{"compound": "1T-S2Ti", "space_group": "P-3m1", "method": "HSE06+D3(BJ)", "mean atomic volume [Å³/atom]": 17.9, "observed": "volume 19.14 Å³/atom (diffraction)"}
{"compound": "Ta2NbAsSb2", "space_group": "Amm2", "method": "DFT (LDA)", "mean atomic volume [Å³/atom]": 19.2}
{"compound": "monoclinic Ba2BiO6Sb", "system": "under uniaxial strain of +3% in the [100] direction", "method": "DFT-PBEsol", "mean atomic volume [Å³/atom]": 15.7, "observed": "unstrained Ba2BiO6Sb (C2/m): volume 15.54 Å³/atom (diffraction)"}
{"compound": "HfPtZn", "space_group": "P21/m", "method": "DFT-r2SCAN", "mean atomic volume [Å³/atom]": 17.0}
{"compound": "hexagonal K3P", "space_group": "P6/mmm", "method": "DFT-PBEsol", "mean atomic volume [Å³/atom]": 45.7}
{"compound": "SiSSe", "space_group": "C2/m", "method": "r2SCAN+D3(BJ)", "mean atomic volume [Å³/atom]": 26.2}
{"compound": "orthorhombic Cr2MoNb2Ta", "space_group": "Cmmm", "system": "(010) biaxial strain, ε = +2.4%", "method": "DFT-HSE06", "mean atomic volume [Å³/atom]": 15.7}
{"compound": "tetragonal Al2CaCuGa", "space_group": "I4mm", "method": "DFT-r2SCAN", "mean atomic volume [Å³/atom]": 18.4}